{"formula": "O5Ta2", "sg": "#65", "case": "(010) plane strained biaxially by +2.4%", "xc": "LDA", "calculated lowest direct band-gap energy E_dir [eV]": 2.393, "lab value": "unstrained O5Ta2 (Amm2): band gap 4.0 eV (powder, diffuse reflectance)"}